First-principles data

formula & space group & case & experiment & functional & remark & result \\
\hline
Fe$_4$OF$_7$ & Imm2 & Ru$_\text{Fe}$ defect (site 1 of 3), 1 in every 12 substituted & - & GGA-PBEsol & - & substitution energy 2.7 eV \\
RbKI2O6 & Pm & neutral O vacancy (1-fold site), 30-atom cell, from the pure elements & - & MACE-MPA-0 (machine-learned potential) & - & formation energy 1.6 eV \\
Sr$_5$S$_4$Se(100) surface & C2/m & 6.1 Å thick & - & HSE06 hybrid DFT & - & electron affinity 2.7 eV \\
Sc$_3$IrGa$_2$Al$_3$ & - & thin (10$\bar{1}$0)-oriented layer, ≈12-Å-thick layer with the outermost Ga substituted by In, indices in the ordered crystal's lattice basis & - & HSE06 hybrid DFT & - & work function 3.8 eV \\
ScTaO4 & Pmn21 & - & - & HSE06 hybrid DFT & - & volume 19 Å³ per atom \\
Sc$_3$Hf$_2$ZrN$_6$ & C2/m & - & - & SOGGA11 & - & density of states within about 0.4 eV of the Fermi level 0.228 states/eV per atom \\
Ti$_4$Zn & I4/mmm & - & - & r²SCAN+rVV10+SOC & - & density of states within about 0.4 eV of the Fermi level 1.144 states/eV per atom \\
In$_2$GaP$_2$As(100) surface & I$\bar{4}$m2 & 8.2 Å thick & - & TPSS & - & electron affinity 3.9 eV \\
SrAl$_2$Te$_4$(100) surface & P4/nbm & 12.3 Å thick & - & BLYP & - & computed band gap 1.8 eV \\
CdZn$_2$STe$_2$(11$\bar{2}$0) surface & P3m1 & 8.5 Å thick & - & DFT-LDA & - & ionization energy 5.6 eV \\
Mo$_2$Se$_3$Te & P3m1 & Zr$_\text{Mo}$ defect (next to 3 Se and 3 Te), 1 in every 8 substituted & Mo2Se3Te (alloy, P63/mmc): optical gap = 1.42 eV (1 layer, photoluminescence peak) & HSE06 hybrid DFT & doubtful: a hybrid seldom loses a moment, so this one has probably kept a false state from its start & computed widest gap near the Fermi level 0.553 eV; computed gap between filled and empty levels 0.000 eV; net spin moment of the cell 0.000 μB; largest spin moment on one atom 0.000 μB \\
Sn$_2$Ge$_2$Si$_3$ & Cm & Pb$_\text{Si}$ defect (site 4 of 6), 1 in every 18 substituted & - & r²SCAN+rVV10 & doubtful: it includes the strain energy of another functional's geometry & substitution energy 0.4 eV \\